First-principles data

1. stishovite (SiO2), pressurized to 1.5 GPa: non-SCC DFTB (tight binding) mean atomic volume 7.5 Å^3/atom [experimental value: SiO2 (P42/mnm) at ambient pressure: volume = 7.79 Å³/atom (diffraction)]
2. CuAlMo2Se8 (space group P2, no. 3): r2SCAN mean atomic volume 20.5 Å^3/atom
3. ordered AlSe0.75S0.25 (space group P3m1, no. 156): MACE-MPA-0+D3(BJ) (machine-learned potential) mean atomic volume 24.0 Å^3/atom
4. Mg2GeSiN4 (space group Pc, no. 7), +1% strain applied along the [100] axis: PET-OMAD-S (machine-learned potential) mean atomic volume 11.3 Å^3/atom